DFT results

With v2-sregTM, we obtain for a (100) slab of Pd<sub>2</sub>YSi<sub>2</sub> (about 8 Å thick, with Au for the outermost Pd) a work function of 4.46 eV.

Calculations on Zr3NbC2N2 (R-3m) with PBEsol yield a bulk modulus B of 272 GPa.

With LDA, we obtain for Y<sub>2</sub>Se<sub>3</sub> (C2/m, No. 12) a calculated largest gap near E<sub>F</sub> of 1.071 eV and a calculated E<sub>gap</sub> (HOMO-LUMO) of 1.071 eV.

Calculations on the point defect O<sub>F</sub> in SnKF<sub>3</sub> (R-3, No. 148) (8.33% O) with LDA yield a calculated largest gap near E<sub>F</sub> of 2.491 eV and a calculated E<sub>gap</sub> (HOMO-LUMO) of 0.409 eV.

With r²SCAN, we obtain for the neutral point defect v<sub>O</sub> in Cu<sub>7</sub>LaO<sub>12</sub> (Im-3, No. 204) (40-atom cell) a N(E) within ~0.4 eV of E<sub>F</sub> of 0.409 states/eV per atom.

With HSE06, we obtain for the point defect W<sub>In</sub> in InCuTe<sub>2</sub> (I-42d, No. 122) (25% W) (remark: doubtful: the moment doesn't fit the electron count, so bands are partly filled on this k-mesh) a calculated E<sub>gap</sub> (HOMO-LUMO) of 0.000 eV, a total spin moment m<sub>s</sub> of the cell of 1.25 μB and a maximum site-projected spin moment of 1.000 μB.

With LDA, we obtain for the neutral point defect v<sub>N</sub> in InZnHf<sub>4</sub>N<sub>2</sub> (P-6m2, No. 187) (32-atom cell, from the pure elements) (remark: doubtful: it includes the strain energy of another functional's geometry) an E<sub>f</sub> of 5.74 eV.

Calculations on chalcopyrite InAgTe<sub>2</sub> with r²SCAN yield a c<sub>44</sub> of 20.11 GPa, a ν<sub>VRH</sub> of 0.346, a longitudinal sound velocity v<sub>l</sub> (polycrystalline) of 3.230 km s⁻¹, a polycrystalline transverse sound velocity of 1.566 km s⁻¹ and a θ<sub>D</sub> from elastic constants of 161.6 K. In the lab, it shows a longitudinal speed of sound of 3.125 km/s (polycrystal, 295 K, ultrasonic pulse-echo), a transverse speed of sound of 1.516 km/s (diamond-like, ceramic, ultrasonic resonance interference) and a Debye temperature of 156 K (chalcopyrite, calorimetric, 0 K value, low-temperature specific heat).

With PET-OMat-S (machine-learned potential), we obtain for In<sub>4</sub>Au<sub>4</sub>Cu<sub>3</sub>Co (P2/m, No. 10) a polycrystalline transverse sound velocity of 1.789 km s⁻¹ and a θ<sub>D</sub> from elastic constants of 221.9 K.

Calculations on GaCo<sub>2</sub>Ge<sub>2</sub> (P-3m1, No. 164) with MACE-MPA-0 (machine-learned potential) (remark: without LO-TO splitting) yield a maximum zone-center phonon frequency (no LO-TO splitting) of 260 cm-1.

With PET-OMAD-S (machine-learned potential), we obtain for monoclinic In4GaAlN3As3 (Cm, no. 8) a longitudinal sound velocity v<sub>l</sub> (polycrystalline) of 4.519 km s⁻¹, a polycrystalline transverse sound velocity of 2.187 km s⁻¹ and a θ<sub>D</sub> from elastic constants of 272.2 K.

Calculations on the point defect Au<sub>Mg</sub> in La<sub>2</sub>MgSiO<sub>6</sub> (I4/m, No. 87) (1 in 4) with r²SCAN yield a lattice parameter a of 5.383 Å, a c of 7.876 Å, a mean dopant-site bond length (CN = 6) of 2.213 Å and a ΔV/V (per-atom volumes) of 3.536 %.